Mn5Si3 (P63/mcm, no. 193), +3% biaxial strain parallel to (0001)
functional: PET-OMat-S (machine-learned potential)
atomic volume: 12.5 Å^3/atom
expt.: unstrained Mn5Si3 (P63/mcm): volume = 12.38 Å³/atom (diffraction)